Al2NiTa (space group I-4m2) (+2% uniaxial strain along [110]) was studied in DFT-LDA, where its V/N equals 14.1 Å³ per atom.
rocksalt titanium mononitride was studied in DFT-LDA, where its V/N equals 9.1 Å³ per atom. In experiments on it, the volume is 9.51 Å³/atom (diffraction).
Within EAM (force field), AgAu2Co (space group Pmm2) is found to have a V/N of 15.5 Å³ per atom.
SiO2 (space group P6222) was studied in Vashishta (force field), where its V/N equals 13.3 Å³ per atom. Experiment gives it a volume of 13.23 Å³/atom (diffraction).
AlGaInSb3 (space group Imm2) (-0.5% uniaxial strain along [001]) was studied in DFT (PBEsol), where its V/N equals 30.6 Å³ per atom.
Co6Ge6Ti (space group P6/mmm) was studied in DFT (PBEsol), where its V/N equals 12.5 Å³ per atom.
HfO2PbS (space group P4/mmm) was studied in PET-MAD-S 1.6 (machine-learned potential), where its V/N equals 17.4 Å³ per atom.
Within DFT (r2SCAN), AgAlGe (space group F-43m) is found to have a V/N of 19.4 Å³ per atom.
Within SCAN, NiCu (space group P-6m2) is found to have a V/N of 10.7 Å³ per atom.
Within PET-MAD-S 1.6 (machine-learned potential), cubic perovskite calcium titanium oxide is found to have a V/N of 11.4 Å³ per atom. As measured, CaTiO3 (Pnma) has a volume of 11.18 Å³/atom (298 K, diffraction).
Within DFT (PBEsol), ordered SnS1.5Te0.5 (space group C2) (at 1 GPa) is found to have a V/N of 27.9 Å³ per atom.
Ge4TiV (space group F222) (-2.4% biaxial strain in the (001) plane) was studied in DFT-LDA, where its V/N equals 14.0 Å³ per atom.
Within DFT (PBE), GaO6Pb2Sb (space group P4/mmm) is found to have a V/N of 13.0 Å³ per atom.
Within SevenNet-l3i5 (machine-learned potential), Ir2NbO8Ru (space group Cmm2) (+0.5% biaxial strain in the (001) plane) is found to have a V/N of 11.3 Å³ per atom.
Within DFT-LDA, ordered In2S2.5Se0.5 (space group C2) (+0.5% uniaxial strain along [100]) is found to have a V/N of 22.0 Å³ per atom.
CoMnNi6 (space group P4/mmm) (-1% uniaxial strain along [001]) was studied in SevenNet-l3i5 (machine-learned potential), where its V/N equals 11.0 Å³ per atom.